Computed values

Formula & Symmetry & System & Functional & Result & experiment \\
\hline
Ca1 Gd3 N8 Y4 & I4/mmm, tetragonal & - & r2SCAN & formation energy -1.72 eV per atom & - \\
IrS2 & P-1 & - & r2SCAN & volume 19.1 Å³ per atom & IrS2 (Pnma): volume 16.54 Å³/atom (diffraction) \\
Cs3 La1 S6 Sn1 Th1 & P6$_{3}$22, hexagonal & - & r2SCAN+rVV10 & shear modulus 21 GPa; Young's modulus 53 GPa & - \\
Al5 Co9 Pt1 Te2 & I4mm, tetragonal & - & r2SCAN & formation energy -0.25 eV per atom & - \\
Ba1 Cs2 H6 Mg1 & Fm$\bar{3}$m, cubic & - & r2SCAN & bulk modulus 24 GPa & - \\
As3 Cu1 Sn2 & I$\bar{4}$m2, tetragonal & - & r2SCAN+rVV10 & volume 25.5 Å³ per atom & - \\
As1 Fe16 Ge1 Rb4 Te14 & Cm, monoclinic & (001) surface & r2SCAN & surface energy 0.05 J/m² & - \\
Hg2 In3 S12 Sc1 Sn2 & C2/m, monoclinic & - & r2SCAN+rVV10 & volume 23.5 Å³ per atom & - \\
Ag2 Ba1 S4 Sn1 & I222, orthorhombic & (100) surface & r2SCAN+rVV10 & ionization energy 5.56 eV & - \\
FeCo2Si3 & Pnma & (010) surface & r2SCAN & work function 4.51 eV & - \\
N1 Se1 Ta2 & R$\bar{3}$m, rhombohedral & spin-paired calculation & r2SCAN & volume 15.7 Å³ per atom & - \\
Ac3 Li1 Mn1 O6 & R$\bar{3}$c, rhombohedral & - & r2SCAN0 & theoretical least direct gap 5.31 eV; density 8.91 g/cm³; energy above competing phases 39 meV/atom & - \\